Computed values

Ti₆GaSi (space group P-6m2) by TM => calculated E_g 0.00 eV
Sr3Ru2O7 (space group I4/mmm), -2% biaxial strain in the (110) plane by PBEsol+DMFT => calculated E_g 0.00 eV
Na2O (space group Pnma) by hybrid DFT (HSE06) => calculated E_g 3.37 eV
Ba2UZnO6 (space group Fm-3m), +4.5% biaxial strain in the (001) plane by HISS => calculated E_g 4.42 eV
WAu₃Ni (space group C2/c) by DFT (PBEsol) => calculated E_g 0.00 eV
As2WTe3 (space group P-3m1) by MS2 => calculated E_g 0.00 eV
Fe₄PtPd₂Ni₃ (space group P4mm) by hybrid DFT (HSE06) => calculated E_g 0.00 eV
FeOF (space group P41212) by HSE03 (remark: not the ground state) => calculated E_g 2.42 eV
simple hexagonal Sn by LDA (VWN) => calculated E_g 0.00 eV [measured: Sn (α): band gap 0.0 eV (0 K, direct)]
CaH₂ (space group Fm-3m) by LAK => calculated E_g 0.86 eV
rhombohedral La2MnNiO6 (space group R-3) by hybrid DFT (HSE06) => calculated E_g 2.60 eV [measured: La2MnNiO6 (phase not stated): band gap 1.08 eV (direct)]
Sc₄ZrN₅ (space group I4/m), +0.5% biaxial strain in the (100) plane by hybrid DFT (HSE06) => calculated E_g 0.00 eV
stannite Cu₂CdGeSe₄ (space group I-42m), +2.4% uniaxial strain along [110] by SOGGA => calculated E_g 0.00 eV [measured: unstrained Cu2CdGeSe4 (I-42m): band gap 1.14 eV (powder, external quantum efficiency edge)]
Ag₂SiSe₃ (space group Cc) by DFT (PBEsol) => calculated E_g 1.08 eV
1T-PtS₂ (space group P-3m1) by rMGGAC => calculated E_g 1.15 eV [measured: band gap 0.95 eV (layer-type structure)]
C₁₀H₆Cl₂AuI₄N₂ (space group P-1) by vdW-DF-C09 (remark: doubtful: the cells may be in different spin or electronic states, so their differences needn't come from the stated change) => calculated E_g 0.00 eV
Ag₉InSn₂ (space group P-6m2) by DFT-LDA => calculated E_g 0.00 eV
GaB₂As₃ (space group P6₃mc), -0.5% biaxial strain in the (0001) plane by hybrid DFT (HSE06) => calculated E_g 0.53 eV
MnIr2Ge (space group Fm-3m), on the lattice of ZnIr2Ge by DFT (r2SCAN) => calculated E_g 0.00 eV
Pd₃Ag₂Cu₂ (space group C2/m) by PBEsol+DMFT => calculated E_g 0.00 eV
C₂₈H₁₄S₂ (space group P-1) by HSE06+D3 => calculated E_g 2.04 eV
PdAu₄Ag₃ (space group I4/mmm) by optB88-vdW => calculated E_g 0.00 eV
C₂F₆S (space group P2₁/m) by GW (G₀W₀@HSE06) => calculated E_g 9.27 eV
PdNb₂Se₆ (space group C2/m), -1.5% biaxial strain in the (100) plane, other dimensions held by PBEsol+DMFT => calculated E_g 0.00 eV
Ba2MgS2Br2 (space group I4/mmm), +3.6% biaxial strain in the (001) plane, other dimensions held by hybrid DFT (HSE06) => calculated E_g 3.58 eV
Fe₈RuNi (space group P3m1) by DFT (r2SCAN) => calculated E_g 0.00 eV
C₁₆H₂₄Cl₂N₂O₄ (space group P-1), -1% biaxial strain in the (001) plane by HISS => calculated E_g 2.95 eV
Mg₄ZnSe₂Te₃ (space group Cm) by revTPSS => calculated E_g 1.82 eV
Pb₃CdS₄ (space group P-43m) by evGW0@PBEsol => calculated E_g 1.46 eV
C₈H₁₆N₂O₈S₂ (space group P-1), -1% uniaxial strain along [001] by rVV10 => calculated E_g 3.13 eV
cubic CeO₂ by hybrid DFT (HSE06) => calculated E_g 3.63 eV [measured: band gap 3.19 eV]
PI₅ (space group P4/nmm), at 4 GPa by HSE06+D3(BJ) => calculated E_g 0.00 eV